Calculated properties

Within GGA-PBEsol, ordered Al₀.₇₅Ga₀.₂₅P₀.₇₅As₀.₂₅ [No. 25] is found to have a volume of 20.9 Å³ per atom. ordered In₀.₂Al₀.₈P₀.₈Sb₀.₂ [No. 160] (uniaxial strain ∥ [112̄0]: +3%) was studied in GGA-PBEsol, where its volume equals 23.3 Å³ per atom. TiVC₂ [No. 123] was studied in r²SCAN-L, where its volume equals 9.5 Å³ per atom. Within PET-OMat-S (machine-learned potential), Zr₃RhAl₃Sn₂ [No. 189] is found to have a volume of 19.6 Å³ per atom. Within GGA-PBEsol, Cs₂HgSiSe₄ [No. 82] is found to have a volume of 32.7 Å³ per atom. Within SevenNet-0 (machine-learned potential), ordered Mg₀.₇₅Zn₀.₂₅O [No. 121] is found to have a volume of 12.3 Å³ per atom. TiSiO₄ [No. 65] was studied in r²SCAN+rVV10, where its volume equals 9.1 Å³ per atom. Within r²SCAN, NaAgGa2O4 [R-3m] (1 + 1 superlattice) is found to have a volume of 12.1 Å³ per atom. ordered GeS₀.₅Te₀.₅ [No. 8] ((100)-plane biaxial strain: +1.5%) was studied in SevenNet-l3i5 (machine-learned potential) (remark: doubtful: it relaxed to a cell whose proportions differ from the given one's by over 8%), where its volume equals 25.3 Å³ per atom. Within HSE12, In8SnPb [C2/m] is found to have a volume of 27.1 Å³ per atom. Within HSE, 1T-PdSe2 [P-3m1] (at 5 GPa) is found to have a volume of 18.6 Å³ per atom. Experimentally, PdSe2 (Pbca) at ambient pressure has a volume of 21.20 Å³/atom (diffraction). Within r²SCAN, Ru₂HfSi [No. 123] is found to have a volume of 14.5 Å³ per atom.